Simulation summary

r2SCAN meta-GGA gives RuPdAl2 intermetallic in Pmma a calculated band gap of 0.00 eV.
r2SCAN meta-GGA predicts that TaNi3 in Pmmn has a calculated band gap of 0.00 eV.
r²SCANh predicts that Ag31Au(SO4)8Te8 in R3 has a calculated band gap of 1.66 eV.
HSE06 hybrid DFT gives Hf2(BO4)(PO4) in I-4 a calculated band gap of 5.52 eV.
evGW0 predicts that RbScAl4CSe6 in F-43m has a calculated band gap of 3.45 eV.
HSE06 hybrid DFT gives Sb2O3 in Pccn a calculated band gap of 2.91 eV. Measurements on it find a band gap of 3.32 eV (powder, UV-Vis diffuse reflectance).
HSEsol gives Na2AgAuO2 in Fmmm a calculated band gap of 2.39 eV.
HSE06 with spin-orbit coupling predicts that calcium magnesium telluride (Ca3MgTe4) in I4/mmm has a calculated band gap of 1.33 eV.